MgGa2GeN4 in I-42m, no. 121 | AFQMC | cohesive energy Ec 4.544 eV per atom
AuZrPO5 in C2/c, no. 15 | DFT (r2SCAN) | E_f -2.35 eV per atom
zinc-blende ZnS, +2% biaxial (110) strain at constant perpendicular cell length | LDA+U | total energy per atom referenced to zero strain 8.161 meV/atom | average in-plane normal stress (+ tensile, − compressive) 3.827 GPa
Tl2AlH5 (thallium aluminum hydride) in P4/mmm, no. 123 | PET-OMAD-S (machine-learned potential) | bulk modulus 29 GPa
ordered Hf0.5Zr0.5O2 in I4_1/a, no. 88 | hybrid DFT (HSE06) | calculated energy band gap 5.96 eV
AlB4N5 in I-4m2, no. 119, under 2.5 GPa | r2SCAN+D3(BJ)-ATM | volume 6.6 Å^3/atom
Hf-Zn-Cu compound Hf4ZnCu in P4/mmm, no. 123 | SevenNet-0 (machine-learned potential) | C44 19.64 GPa | Poisson's ratio νH in the Hill approximation 0.422 | speed of sound (longitudinal, polycrystalline) 3.270 km/s | shear sound speed (polycrystalline) 1.200 km/s | ΘD (elastic) 151.2 K
Au2TlBiCl6 (gold thallium bismuth chloride) in R-3, no. 148 | DFT-PBEsol | average high-frequency dielectric constant 4.652 | n∞ (orientational average) 2.157
CoGaGe (cobalt gallium germanide) in F-43m, no. 216 | DFT (r2SCAN) | volume 14.5 Å^3/atom
beta-tellurium trioxide | DFT-PBEsol | bulk modulus 98 GPa
CoRuPd4Al6 in I4/mmm | HISS (remark: doubtful: the cell and its end members may not have kept one structure) | CoPd2Al3–RuPd2Al3 mixing energy (P4/mmm endmembers as reference) 54.22 meV/atom
CdSn3S4 in P4/mmm | AM05 | volume 22.8 Å^3/atom
wurtzite gallium(III) arsenide | DFT-PBEsol | calculated energy band gap 0.43 eV; vs lab value: GaAs (phase not stated): band gap = 1.42 eV (approximate, undoped)
Cu2CdGeS2Te2 in C2, no. 5 | SOGGA | E_f -0.24 eV per atom
ordered SrCaMgSb1.5As0.5 in Cm, no. 8 | HISS | volume 30.8 Å^3/atom
YZnAsO in P4/nmm, on the lattice of YZnPO | M06-HF | calculated energy band gap 6.21 eV; vs lab value: unstrained YZnAsO (P4/nmm): band gap = 1.9 eV (optical)